Computed values

Crystal & Space group & Functional & Remark & Formation enthalpy [eV per atom] & lab value \\
\hline
ScZnAgSe₃ & Cm & HSE06 & - & -1.04 & - \\
Al₃SbS₄Se₂ & Cm & r2SCAN & - & -0.89 & - \\
YNbSi & P4/nmm & PET-OMat-S (machine-learned potential) & - & -0.65 & - \\
AlInSc₂N₄ & P2/m & WC & doubtful: it includes the strain energy of another functional's geometry & -1.47 & - \\
AgO (argentic oxide) & P4₂/mmc & MACE-MPA-0 (machine-learned potential) & - & -0.23 & Ag2O2 (P21/c): formation enthalpy = -5.8 kcal/mol, or -0.0629 eV/atom (298 K) \\
Cu6Zn2N & Fm-3m & r2SCAN & - & 0.14 & - \\
Bi₃SbS₃Te₃ & Pm & MS-B86bl & doubtful: it includes the strain energy of another functional's geometry & -0.18 & - \\
PtIr₂Ti₃ & P4/mmm & LDA & - & -0.91 & - \\
AlB2-type MgB2 & P6/mmm & MACE-MPA-0 (machine-learned potential) & - & -0.14 & formation enthalpy = -51.5 kJ/mol (calorimetry) \\
Sb₄AlN₅ & R3m & r2SCAN & doubtful: two programs disagree under PBEsol & 0.30 & - \\
Zn₂Mg₂STe₃ & Pmm2 & PBEsol & - & -0.69 & - \\
FePtRhGe & F-43m & LDA & - & -0.11 & - \\